DFT results

formula & symmetry & method & remark & calculated band gap [eV] & experiment \\
\hline
In$_3$SiO$_6$ & Cmc2$_1$ & r2SCAN & - & 0.00 & - \\
WMoSe$_2$S$_2$ & P-6m2 & HSE06+D3 & - & 0.86 & WMoSe2S2 (alloy, P63/mmc): optical gap 1.74 eV (nanostructure, UV-Vis absorbance) \\
HgGa2GeAs4 & I-4 & HSE06 & - & 0.08 & - \\
Ge3Sb4Se9S3 & R3c & HSE06 & - & 1.92 & - \\
BSO$_4$F & P3 & GW (G0W0 from r2SCAN) & - & 11.32 & - \\
In$_2$Al$_3$As$_5$ & Cmc2$_1$ & r2SCANh & - & 2.08 & - \\
ScAs$_2$S$_2$ & R-3m & rev-vdW-DF2 & - & 0.00 & - \\
neodymium metaborate (NdB$_3$O$_6$) & Pbcn & HSE06 & 4f levels left out & 7.21 & - \\
BaIn2P2 & R-3m & r2SCAN+rVV10 & - & 0.47 & - \\
Zn4H2SeBr4 & Cmc21 & HSE06 & - & 4.31 & - \\
CsSmSiS4 & P212121 & HSEsol & 4f levels left out & 3.76 & - \\
BaCaInSbO$_6$ & P2$_1$ & HSE06 & - & 3.44 & - \\
LaNdAl$_2$O$_6$ & R32 & DD-r2SCANH & 4f levels left out & 6.50 & - \\
hafnium carbodiimide (Hf(CN$_2$)$_2$) & Pbcn & HSE06 & - & 3.85 & - \\
Pb4HfS6 & R-3c & HSE06 & - & 1.53 & - \\
(NF$_3$)(CF$_4$) & R3m & HSE06+D3 & - & 9.29 & - \\